First-principles data

When Hf2TaC3 (space group I4/mmm) is calculated with PET-OMat-S (machine-learned potential), the V/N is 12 A^3/atom.
When SnC (space group R3m) (-1.5% biaxial strain in the (0001) plane) is calculated with PET-MAD-S 1.6+D3(BJ) (machine-learned potential), the V/N is 16 A^3/atom.
When trigonal SnGeSi (space group P3m1) is calculated with PBE, the V/N is 27 A^3/atom.
When tetragonal TaRuBa$_{2}$O$_{6}$ (space group P4/mmm) ((001) in-plane biaxial strain of +3%) is calculated with PBEsol, the V/N is 14 A^3/atom.
We ran PET-OMAD-S (machine-learned potential) on hexagonal GaAl$_{2}$Cr$_{6}$MgAs$_{3}$ (space group P$\bar{6}$m2) ((0001) in-plane biaxial strain of +0.5%) and found that its V/N is 14 A^3/atom.
When clinopyroxene cobalt metagermanate (ferromagnetic) is calculated with PBEsol, the V/N is 11 A^3/atom. In the lab, CoGeO3 (C2/c) shows a volume of 11.11 Å³/atom (diffraction).
When trigonal Ni$_{3}$RuSi$_{2}$ (space group P$\bar{3}$m1) is calculated with PET-OMat-S (machine-learned potential), the V/N is 11 A^3/atom.
We ran MS2 on cubic PZO and found that its V/N is 14 A^3/atom. In experiments on PbZrO3 (Pbam), the volume is 14.27 Å³/atom (100 K, diffraction).
When hexagonal Laves phase Fe$_{2}$Hf is calculated with PBE, the V/N is 14 A^3/atom.
When B2 CdAg is calculated with LDA, the V/N is 18 A^3/atom. Measurements on it find a volume of 18.46 Å³/atom (diffraction).
We ran SevenNet-0+D3(BJ) (machine-learned potential) on rhombohedral MoSTe (space group R3m) ((0001) in-plane biaxial strain of +2.4%) and found that its V/N is 21 A^3/atom.
When trigonal ZrWS$_{3}$Se (space group P3m1) is calculated with GFN1-xTB (tight binding) (remark: doubtful: it relaxed to a cell whose proportions differ from the given one's by over 8%), the V/N is 19 A^3/atom.
When rhombohedral Cd$_{2}$SeTe (space group R$\bar{3}$m) is calculated with PBEsol, the V/N is 25 A^3/atom.
When cubic Rh$_{2}$CrO$_{4}$ (space group Fd$\bar{3}$m) is calculated with PBEsol (remark: doubtful), the V/N is 11 A^3/atom.
When tetragonal SnTiBa$_{2}$O$_{6}$ (space group P4/mmm) ((001) in-plane biaxial strain of +0.8%) is calculated with PET-MAD-S 1.6+D3(BJ) (machine-learned potential), the V/N is 13 A^3/atom.
When Ta5NbN6 (space group P-6) (-2.4% uniaxial strain along [11-20]) is calculated with PET-OMAD-S (machine-learned potential), the V/N is 11 A^3/atom.
When stishovite (SiO2) (space group P42/mnm) is calculated with PBEsol, the V/N is 8 A^3/atom. Experiment gives it a volume of 7.77 Å³/atom (diffraction).
We ran SevenNet-l3i5 (machine-learned potential) on cubic V$_{2}$CuS$_{4}$ (space group Fd$\bar{3}$m) (pressurized to 1.5 GPa) and found that its V/N is 17 A^3/atom.
We ran PET-MAD-S 1.6 (machine-learned potential) on hexagonal molybdenum phosphide ((0001) in-plane biaxial strain of -1%) and found that its V/N is 14 A^3/atom. When unstrained MoP (P-6m2) is measured, the volume is 14.35 Å³/atom (diffraction).
We ran PBE on cubic Ga$_{3}$Y (space group Pm$\bar{3}$m) and found that its V/N is 20 A^3/atom.
We ran LDA+SOC on hexagonal MoWSe$_{4}$ (space group P$\bar{6}$m2) and found that its V/N is 19 A^3/atom.
We ran non-SCC DFTB (tight binding) on β-silicon nitride ((0001) in-plane biaxial strain of +2.4%) and found that its V/N is 11 A^3/atom. Measurements on unstrained Si3N4 (P63/m) find a volume of 10.40 Å³/atom (295 K, diffraction).
We ran LDA on ZnGeN2 (space group P3m1) and found that its V/N is 11 A^3/atom. As measured, ZnGeN2 (Pna21) has a volume of 11.40 Å³/atom (diffraction).
We ran PBE on SnGeSi2O8 (space group P1) (-1.5% biaxial strain in the (001) plane) and found that its V/N is 17 A^3/atom.
When orthorhombic AlInN$_{2}$ (space group Pmn2$_{1}$) ((001) in-plane biaxial strain of +1.5%) is calculated with PET-MAD-S 1.6 (machine-learned potential), the V/N is 13 A^3/atom.
We ran PET-OMat-S (machine-learned potential) on rhombohedral BiV$_{3}$Sb (space group R$\bar{3}$m) ((0001) in-plane biaxial strain of +1%) and found that its V/N is 19 A^3/atom.
When monoclinic CrMoGe$_{2}$S$_{2}$ (space group P2/m) is calculated with PBEsol, the V/N is 17 A^3/atom.
We ran LDA on cubic tungsten trisulphide (space group Pm$\bar{3}$m) ((001) in-plane biaxial strain of +4.5%) and found that its V/N is 26 A^3/atom.
When tetragonal SiGe (space group I$\bar{4}$m2) is calculated with r2SCAN, the V/N is 17 A^3/atom.
When CsCl-type cesium iodide (pressurized to 2 GPa) is calculated with CHGNet 0.3.0 (machine-learned potential), the V/N is 44 A^3/atom. In the lab, CsI (Pm-3m) at ambient pressure shows a volume of 47.62 Å³/atom (diffraction).
We ran PBEsol on rhombohedral Zr$_{5}$C$_{2}$O$_{3}$ (space group R$\bar{3}$m) and found that its V/N is 12 A^3/atom.
When Sb₂TiAlO₆ (space group Pmm2) (at a pressure of 2.5 GPa) is calculated with PBE, the V/N is 12 A^3/atom.